DFT results

Within r2SCAN, a thin film exposing the (001) face of Al2MnGe (about 8 Å thick (on the ordered crystal's own axes), with In for the outermost Al) is found to have a density of states within about 0.2 eV of the Fermi energy of 0.472 states/eV per atom, a degree of spin polarisation around EF of -32.69 % and a largest on-site spin moment of 3.341 μ_B.
Within MACE-MPA-0 (machine-learned potential), AgCuBaO2 (C2/c) is found to have a V/N of 18.3 A^3/atom.
Ru2Mo4NbTi (R-3m) was studied in r2SCAN, where its density of states within about 0.2 eV of the Fermi energy equals 1.012 states/eV per atom.
Within HSE06, Si at the C position (Si_C) (site 2 of 2) in Ti7HfC2N2 (Pmm2) (1 in 8) is found to have a ΔE_sub of 2.82 eV.
Within r2SCAN, the (010) face of Cr2MnAg2S6 (C2/m) (5.1 Å film) (remark: doubtful: the run may have ended in a false, metastable or unconverged electronic or spin state) is found to have a net magnetization of 0.64 μB per atom.
Within HSE06, the (001) surface of TaPt (Pmma) (10.0 Å film) is found to have a computed bandgap of 0.00 eV. Measurements on bulk TaPt (phase not stated) find a band gap of 0 eV (a metal, no gap).
Within r²SCAN+SOC, InCuAg2Se4 (I-42m) (remark: doubtful: it includes the strain energy of another functional's geometry) is found to have a formation energy per atom of -0.25 eV per atom.
The (11-20) face of MnBaP2Se8 (P-3) (9.1 Å film) was studied in HSE06 (remark: doubtful), where its computed bandgap equals 0.48 eV.
The (001) face of SnAg6Au5 (Immm) (12.3 Å film) was studied in PBEsol, where its surface formation energy equals 1.17 J/m².
Within PBEsol, iron metagermanate clinopyroxene (C2/c) is found to have a V/N of 11.0 A^3/atom. Experiment gives FeGeO3 (C2/c) a volume of 11.41 Å³/atom (diffraction).
Within r2SCAN, Sc5Te2 (Cmcm) is found to have a lattice constant a of 4.204 Å, a lattice constant b of 36.68 Å and a c of 4.181 Å.
Ga at the Ge position (Ga_Ge) in Cs2GeF2Cl4 (I4/mmm) (1 in 4) was studied in WC (remark: doubtful), where its total magnetization of the cell equals 0.004 μ_B and its largest on-site spin moment equals 0.000 μ_B.
InGa3Al4N6P2 (Cm) was studied in PBEsol (remark: doubtful: the gap is so narrow that the bands may be inverted), where its me* equals 0.24 m_e.
Si at the C position (Si_C) in SnV4C2Se (P-6m2) (1 in 8) was studied in r2SCAN, where its density of states within about 0.4 eV of the Fermi energy equals 0.666 states/eV per atom.
Within r²SCAN+SOC, the (101) face of Au2ScY2 (P4/mbm) (11.8 Å film) is found to have a computed bandgap of 0.00 eV.
Neutral Cu on the In site (Cu_In) (next to 6 Co) in In2CuCo (P6/mmm) (36-atom cell, from the pure elements) was studied in PBEsol, where its defect formation enthalpy ΔHf equals 1.53 eV.
A (001) film of MoIr2 (about 11 Å thick ({0001} on the underlying hexagonal axes), with Co for the outermost Ir) was studied in HSE06, where its computed bandgap equals 0.00 eV.
The (110) face of Cu3Ni (P4/mmm) (3.5 Å film) was studied in r²SCAN+SOC, where its net magnetization equals 0.16 μB per atom.
Within PBEsol, Al at the In position (Al_In) in InAgGeS4 (I-4) (1 in 5) is found to have a computed largest gap near EF of 1.593 eV and a computed energy of the lowest unoccupied state relative to the highest occupied state of 1.593 eV.
Mg3RhPt2 (P-3m1) was studied in SevenNet-0 (machine-learned potential), where its incompressibility equals 120 GPa.
ZrGeSi2O8 (Pm) was studied in HSE06@PBE, where its computed bandgap equals 3.49 eV.
Ga2Zr8BC (P422) was studied in PBEsol, where its density of states within about 0.4 eV of the Fermi energy equals 0.980 states/eV per atom and its excess enthalpy over a mechanical mixture of P4/mcc Zr4GaB and P4/mcc Zr4GaC equals 2.147 meV atom⁻¹.
Within HSE06, Ir2SrAs2 (I4/mmm) is found to have a computed bandgap of 0.00 eV.
Within PBEsol, MnNb2Si2 (P4/mbm) (remark: not the ground state) is found to have a density of states within about 0.2 eV of the Fermi energy of 0.558 states/eV per atom, a degree of spin polarisation around EF of -27.74 %, a VRH shear modulus G of 117.2 GPa, a Young's modulus (Voigt–Reuss–Hill average) of 291.9 GPa, a stiffness matrix element C11 of 309.7 GPa and a stiffness matrix element C12 of 88.45 GPa.
Within HSEsol, Cd2PtPd3 (P4/mmm) is found to have a computed bandgap of 0.00 eV.
Neutral vanadium on the Ru site in Ir6RuV (P4/mmm) (32-atom cell, from the pure elements) was studied in HSE06 (remark: doubtful: it includes the strain energy of another functional's geometry), where its defect formation enthalpy ΔHf equals -2.25 eV.
Within HSE12s, the (100) face of CoRuCaAs2 (I-4m2) (5.9 Å film) is found to have a density of states within about 0.2 eV of the Fermi energy of 0.411 states/eV per atom.
Neutral Ti on the Hf site (Ti_Hf) in TiHf2GeO8 (P2/m) (24-atom cell) was studied in HSE06, where its mean outward displacement of first-shell atoms from the defect site equals -0.085 Å and its max. displacement of host atoms equals 0.120 Å.
Within r2SCAN, a (100) film of YAl3O6 (about 10 Å thick (on the ordered crystal's own axes), with Lu for the outermost Al) is found to have a VBM depth below vacuum of 2.06 eV.
Within LDA, a neutral vanadium vacancy (Vac_V) (6-fold site) in Ni4V3Si4 (Immm) (33-atom cell, from the pure elements) (remark: doubtful: it includes the strain energy of another functional's geometry) is found to have a defect formation enthalpy ΔHf of 1.50 eV.
Within r²SCAN-L, the (110) face of NiPtSb4 (P2/m) (9.5 Å film) is found to have a density of states within about 0.2 eV of the Fermi energy of 0.347 states/eV per atom.
Within PET-OMAD-S (machine-learned potential), Sc substituting for Ti in TiV5 (C2/m) (1 in 4) is found to have a ΔE_sub of 0.86 eV.